Simulation summary

Crystal & Symmetry & Case & Method & Remark & Result & observed \\
\hline
MnLa$_{2}$Se$_{2}$Te$_{2}$ & - & freestanding sheet & r2SCAN meta-GGA & - & E$_{vac}$ − E$_{VBM}$ 6.35 eV & - \\
Nb8Ni2AlSi & P422 & - & PET-OMat-S (machine-learned potential) & without LO-TO splitting & ω$_{max}$(Γ) 462 cm⁻¹ & - \\
LiCa$_{2}$LaTi$_{4}$O$_{12}$ & I4/mmm & pressurized to 8 GPa & DFT-LDA & - & relative volume variation -3.553 % & - \\
HgS & P6$_{3}$mc & - & PET-OMat-S (machine-learned potential) & - & average volume per atom 27.0 Å³ per atom & HgS (F-43m): volume 25.05 Å³/atom (diffraction) \\
In3GaSb3As & Amm2 & - & PET-OMAD-S (machine-learned potential) & - & average volume per atom 31.5 Å³ per atom & - \\
TiWRu$_{2}$ & P4/mmm & (001) biaxial strain, ε = +3% & DFT (PBEsol) & - & length of lattice vector a 3.046 Å; c 6.347 Å; ρ 12.24 g/cm3; average distance from each atom to its closest neighbor 2.648 Å; minimum first-shell distance around W 2.733 Å; largest W–ligand distance in the first coordination shell 3.173 Å & - \\
Al$_{2}$PSb & R$\bar{3}$m & - & DFT (PBE) & - & DOS within ~0.2 eV of E$_{F}$ 0.384 states/eV per atom; mean magnitude of the group velocity on the Fermi surface 8.598 10⁵ m/s & - \\
Ta$_{2}$SnTiO$_{8}$ & I$\bar{4}$2m & - & HSEsol & - & calculated min. direct gap 1.512 eV & - \\
trigonal Ge$_{2}$Bi$_{2}$Te$_{5}$ & - & - & r2SCAN+rVV10 & - & length of lattice vector a 4.305 Å; c 17.48 Å; ρ 7.108 g/cm3; average distance from each atom to its closest neighbor 3.013 Å; minimum first-shell distance around Ge 2.984 Å; largest Ge–ligand distance in the first coordination shell 3.003 Å & a = 4.286, c = 17.35 Å (trigonal), density 7.17 g/cm³ (trigonal, 293 K, from X-ray cell) \\
NiCuAl & I4mm & - & DFT (PBEsol) & - & length of lattice vector a 2.909 Å; c 8.274 Å; ρ 7.076 g/cm3; average distance from each atom to its closest neighbor 2.452 Å; minimum first-shell distance around Cu 2.493 Å; largest Cu–ligand distance in the first coordination shell 2.909 Å & - \\
YCrAsS & P4/nmm & - & DFT (PBE) & - & calculated energy band gap 0.00 eV & - \\
TiMo$_{2}$SnS$_{8}$ & C2/m & (001) biaxial strain, ε = -0.8% & DFT (PBE) & - & DOS within ~0.4 eV of E$_{F}$ 0.487 states/eV per atom; strain energy 1.014 meV per atom; mean in-plane stress σ$_{∥}$ (positive = tensile) -0.819 GPa & - \\
tetragonal MoGe$_{2}$ & - & pressurized to 3 GPa & DFT (PBEsol) & without LO-TO splitting & ω$_{max}$(Γ) 274 cm⁻¹ & - \\
rock-salt HfC & Fm$\bar{3}$m & - & DFT-LDA & without LO-TO splitting & ω$_{max}$(Γ) 461 cm⁻¹ & - \\
NbSSe & - & freestanding sheet & DFT-LDA & without LO-TO splitting & ω$_{max}$(Γ) 376 cm⁻¹ & - \\
ZrMoN$_{2}$ & P3m1 & - & MS2 & - & calculated energy band gap 0.00 eV & - \\